ZrTaCoSi2 in I-4m2; SevenNet-l3i5 (machine-learned potential); atomic volume: 16 Å^3/atom
Mn4N in Pm-3m, uniaxially strained by +1.6% along [111]; BLYP (remark: doubtful); magnetization M: 0.3 Bohr magnetons per atom [observed: unstrained Mn4N (Pm-3m): saturation moment per atom = 0.24 μB (net moment per unit cell of Mn4N)]
Y3Si in R-3m; vdW-DF; density of states within about 0.2 eV of the Fermi energy: 1.719 states/eV per atom; mean magnitude of the group velocity on the Fermi surface: 1.985 10⁵ m/s
Rh2AuGe in Fm-3m, using the Rh2CuGe cell parameters; r²SCAN; density of states within about 0.2 eV of the Fermi energy: 0.421 states/eV per atom; mean magnitude of the group velocity on the Fermi surface: 4.679 10⁵ m/s; G_Hill: 37.65 GPa; polycrystalline Young's modulus (Hill): 109.4 GPa; elastic stiffness c11: 435.8 GPa; elastic stiffness c12: 357.1 GPa
YRu4Si6 in I-42m, -4.5% axial strain along [110] at fixed cross-section; TM; density of states within about 0.4 eV of the Fermi energy: 0.338 states/eV per atom
PdNb2Se6 in C2/m, -1% biaxial strain in the (100) plane; SG4; density of states within about 0.2 eV of the Fermi energy: 0.229 states/eV per atom
Lu5Ru4In in P4/mmm; HSE; compression modulus: 105 GPa
Al3Sc2In2N7 in I4/mmm, (001) in-plane biaxial strain of +0.75%; GGA-PBEsol; directionally averaged hole effective mass (harmonic mean): 0.557 m_0; strain energy per atom: 1.241 meV per atom; half-trace of the in-plane stress tensor (compression negative): 2.636 GPa
Sr3Ga2As4 in C2/c, (100) in-plane biaxial strain of +1.6%; GGA-PBEsol; directionally averaged hole effective mass (harmonic mean): 0.198 m_0; strain energy per atom: 3.589 meV per atom; half-trace of the in-plane stress tensor (compression negative): 1.395 GPa
Ba2CaWO6 in Fm-3m; r²SCAN; computed bandgap energy: 3.2 eV [observed: Ba2CaWO6 (I4/m): band gap = 3.6 eV (powder, diffuse reflectance)]
ZrP2O6Cl2 in P-3m1; LDA; directionally averaged hole effective mass (harmonic mean): 5.393 m_0
In5GaAl2N2P6 in Cm, uniaxially strained by +2% along [001]; r²SCAN; atomic volume: 21 Å^3/atom
Ba4Al2Ge2AsP in Pm; r²SCAN; volumetric mass density: 4.234 g cm⁻³; ⟨d_NN⟩: 2.706 Å; lattice parameter b: 4.393 Å; unit-cell parameter c: 9.955 Å; conventional-cell β: 107.0 degrees; mean radius of the first coordination shell around the barium site: 3.475 Å
LuZrSi2 in Amm2; HSE; atomic volume: 19 Å^3/atom
Li2Ti7Nb6O30 in P3, -4.5% uniaxial strain along [1-100]; GGA-PBEsol (remark: doubtful: the cell isn't fully relaxed); computed bandgap energy: 2.5 eV
Re4Fe2PtCo3 in P4mm; HSE (remark: doubtful: it includes the strain energy of another functional's geometry); formation energy per atom: 0.2 eV/atom
BaScAuSe3 in P21/m; MS1 (remark: doubtful: it includes the strain energy of another functional's geometry); formation energy per atom: -1.5 eV/atom
Ba5Bi2OTe in P4/mmm; LAK; formation energy per atom: -1.7 eV/atom
C5H8NO3PS in P2_1/c, at 1.5 gigapascals; r²SCAN+D3(BJ); unit cell dimension a: 7.530 Å; volumetric mass density: 1.811 g cm⁻³; ⟨d_NN⟩: 1.157 Å; smallest first-neighbour distance of oxygen: 1.007 Å; longest O bond length in the first coordination shell: 1.609 Å; (V − V_0)/V_0: -6.691 %
URh2Ge2 in P4/nmm; HSE (remark: not the ground state); magnetization M: 0.5 Bohr magnetons per atom
LaFeO3 in R-3c, 90° spin spiral; GGA-PBEsol; magnetization M: 0.0 Bohr magnetons per atom [observed: LaFeO3 (orthorhombic perovskite, Pnma): saturation moment per atom = 0.0088 μB (single crystal, in a saturating field, weak ferromagnetic moment of canted antiferromagnet, bulk)]
Ba2HgS3 in Pnma; HSE; computed minimum direct band gap: 2.309 eV; directionally averaged hole effective mass (harmonic mean): 0.637 m_0
SrRhIrGe2 in I-4m2, +1.5% biaxial strain in the (110) plane; PET-MAD-S 1.6 (machine-learned potential); strain energy per atom: 4.847 meV per atom; half-trace of the in-plane stress tensor (compression negative): 2.635 GPa
Pb4Mg2Se5Te in P-3m1, -1.2% biaxial strain in the (11-20) plane; HSE; computed minimum direct band gap: 0.814 eV; directionally averaged hole effective mass (harmonic mean): 0.158 m_0; strain energy per atom: 2.390 meV per atom; half-trace of the in-plane stress tensor (compression negative): -1.189 GPa
NiBi2O6 in P4_2/mnm, FM ordering; BEEF-vdW (remark: doubtful: it includes the strain energy of another functional's geometry); formation energy per atom: -0.8 eV/atom
Cu4In3 in I4/mmm; SOGGA11; formation energy per atom: 0.1 eV/atom
BaIn2O4 in I4/mmm; rev-vdW-DF2; min. optical phonon freq. at Γ (imag. as negative): 36.27 1/cm
Fe3InSn2 in P6/mmm; GGA-PBEsol (remark: not the ground state); min. optical phonon freq. at Γ (imag. as negative): 82.84 1/cm
C8H12S4 in P-1, at 0.5 gigapascals; HSE06+D3; computed bandgap energy: 2.7 eV
Hf10Si6C in P-31m; GGA-PBEsol; density of states within about 0.4 eV of the Fermi energy: 0.502 states/eV per atom
Ta8Ru3Cu5 in P4mm; GGA-PBEsol; min. optical phonon freq. at Γ (imag. as negative): 62.16 1/cm
Hf2NbAl in Cmcm; r²SCAN; density of states within about 0.2 eV of the Fermi energy: 0.748 states/eV per atom